Computed values

[r²SCAN] cubic V4BS8 in No. 216: largest atomic moment = 1.12 μB, magnetisation = 0.28 T, size of the spin polarisation at Fermi level = 100 %, lead of parallel spins over the best other order = 8 meV per magnetic atom
[r²SCAN+rVV10] Mn2CrSbS6 in Cc (remark: the magnetic order is undecided): largest atomic moment = 4.06 μB, magnetisation = 0.36 T, size of the spin polarisation at Fermi level = 18 %, lead of parallel spins over the best other order = -1 meV per magnetic atom
[r²SCAN+U] monoclinic Zn2Ni2O5 in No. 7 (remark: the magnetic order is undecided): largest atomic moment = 1.67 μB, magnetisation = 0.25 T, size of the spin polarisation at Fermi level = 74 %, lead of parallel spins over the best other order = -10 meV per magnetic atom
[r²SCAN+U] triclinic MnAlO2(BO3) in No. 2: largest atomic moment = 2.53 μB, magnetisation = 0.00 T, lead of parallel spins over the best other order = -3 meV per magnetic atom
[r²SCAN] monoclinic BaLaO2 in No. 12: largest atomic moment = 0.18 μB, magnetisation = 0.00 T, size of the spin polarisation at Fermi level = 0.00 %, lead of parallel spins over the best other order = -5 meV per magnetic atom
[r²SCAN+U] orthorhombic Cu2NiO3 in No. 59: largest atomic moment = 1.66 μB, magnetisation = 0.00 T, lead of parallel spins over the best other order = -81 meV per magnetic atom
[r²SCAN] TiW2Fe in Fm-3m: largest atomic moment = 2.34 μB, magnetisation = 0.25 T, size of the spin polarisation at Fermi level = 29 %, lead of parallel spins over the best other order = 36 meV per magnetic atom
[GGA-PBEsol] antiperovskite Mn3GaC: largest atomic moment = 1.14 μB, magnetisation = 0.84 T, size of the spin polarisation at Fermi level = 38 %, lead of parallel spins over the best other order = 14 meV per magnetic atom [lab value: ordered moment = 1.8 μB (for Mn, neutron diffraction), saturation moment per atom = 0.852 μB (cubic perovskite, ferromagnetic cubic phase)]
[r²SCAN+U] tetragonal CdNi2O4 in No. 141: largest atomic moment = 1.03 μB, magnetisation = 0.30 T, lead of parallel spins over the best other order = 2 meV per magnetic atom
[r²SCAN] tetragonal Sr2NiN2 in No. 139 (remark: the magnetic order is undecided): largest atomic moment = 1.06 μB, magnetisation = 0.00 T
[r²SCAN] MnHf2TaN5 in P1: largest atomic moment = 3.70 μB, magnetisation = 0.00 T, lead of parallel spins over the best other order = -122 meV per magnetic atom
[r²SCAN+rVV10] monoclinic IrWO5 in No. 14 (remark: the magnetic order is undecided): largest atomic moment = 0.41 μB, magnetisation = 0.15 T, size of the spin polarisation at Fermi level = 41 %, lead of parallel spins over the best other order = 0.0 meV per magnetic atom
[r²SCAN] monoclinic BiRuO3 in No. 9: largest atomic moment = 0.59 μB, magnetisation = 0.19 T, size of the spin polarisation at Fermi level = 100 %, lead of parallel spins over the best other order = 5 meV per magnetic atom
[r²SCAN] tetragonal Co2Si in No. 140: largest atomic moment = 1.28 μB, magnetisation = 0.00 T, size of the spin polarisation at Fermi level = 0.00 %, lead of parallel spins over the best other order = -19 meV per magnetic atom
[r²SCAN] CuMgOF2 in Pnnm (remark: the magnetic order is undecided): largest atomic moment = 0.16 μB, magnetisation = 0.00 T, size of the spin polarisation at Fermi level = 99 %, lead of parallel spins over the best other order = 0.0 meV per magnetic atom
[r²SCAN] CrRuAl3 in I4mm: largest atomic moment = 3.10 μB, magnetisation = 0.00 T, size of the spin polarisation at Fermi level = 0.00 %, lead of parallel spins over the best other order = -124 meV per magnetic atom
[r²SCAN+U] rhombohedral NaLi2MnAl3O7 in No. 160: largest atomic moment = 3.71 μB, magnetisation = 0.00 T, lead of parallel spins over the best other order = -411 meV per magnetic atom
[r²SCAN] orthorhombic Co2FeGe in No. 63: largest atomic moment = 3.13 μB, magnetisation = 1.49 T, size of the spin polarisation at Fermi level = 60 %, lead of parallel spins over the best other order = 72 meV per magnetic atom [lab value: Co2FeGe (Heusler, Fm-3m): saturation moment per atom = 1.48 μB]
[r²SCAN] triclinic Gd3Y13O23 in No. 1 (remark: the magnetic order is undecided): largest atomic moment = 6.87 μB, magnetisation = 0.13 T, lead of parallel spins over the best other order = -16 meV per magnetic atom
[r²SCAN+U+rVV10] triclinic AgMnSbO4F2 in No. 2: largest atomic moment = 2.55 μB, magnetisation = 0.00 T, lead of parallel spins over the best other order = -1 meV per magnetic atom
[r²SCAN+rVV10] Ni2ZrS4 in Cmmm: largest atomic moment = 1.29 μB, magnetisation = 0.00 T, lead of parallel spins over the best other order = -321 meV per magnetic atom
[r²SCAN+rVV10] monoclinic Cr2SiBi in No. 12: largest atomic moment = 2.97 μB, magnetisation = 0.00 T, size of the spin polarisation at Fermi level = 3 %
[r²SCAN] VCrGe2 in P21: largest atomic moment = 2.75 μB, magnetisation = 0.00 T, size of the spin polarisation at Fermi level = 0.00 %
[r²SCAN] monoclinic CaMgCoSnS4 in No. 11: largest atomic moment = 1.74 μB, magnetisation = 0.00 T, lead of parallel spins over the best other order = -19 meV per magnetic atom
[r²SCAN] Sc2IrO5 in P2/m: largest atomic moment = 0.30 μB, magnetisation = 0.00 T, size of the spin polarisation at Fermi level = 0.00 %, lead of parallel spins over the best other order = -4 meV per magnetic atom
[r²SCAN+U] trigonal LiMnRuO4 in No. 152 (remark: the magnetic order is undecided): largest atomic moment = 3.44 μB, magnetisation = 0.31 T, size of the spin polarisation at Fermi level = 100 %, lead of parallel spins over the best other order = -40 meV per magnetic atom
[r²SCAN+U] monoclinic Zn7Fe22O40 in No. 8: largest atomic moment = 4.00 μB, magnetisation = 0.47 T, lead of parallel spins over the best other order = -102 meV per magnetic atom
[r²SCAN+rVV10] triclinic Cu4(SO4)Se in No. 2: largest atomic moment = 0.71 μB, magnetisation = 0.01 T, size of the spin polarisation at Fermi level = 20 %, lead of parallel spins over the best other order = -9 meV per magnetic atom
[r²SCAN] orthorhombic Mg4Mn3Ga3 in No. 53: largest atomic moment = 3.57 μB, magnetisation = 0.00 T, size of the spin polarisation at Fermi level = 0.00 %, lead of parallel spins over the best other order = -42 meV per magnetic atom
[r²SCAN] triclinic TlRuO4 in No. 2: largest atomic moment = 1.18 μB, magnetisation = 0.00 T, size of the spin polarisation at Fermi level = 0.00 %
[r²SCAN] MnIrB in Pmc21: largest atomic moment = 3.57 μB, magnetisation = 0.16 T, size of the spin polarisation at Fermi level = 11 %, lead of parallel spins over the best other order = -120 meV per magnetic atom
[r²SCAN+U] tetragonal CaMn2F6 in No. 139: largest atomic moment = 4.42 μB, magnetisation = 0.00 T, lead of parallel spins over the best other order = -5.5 meV per magnetic atom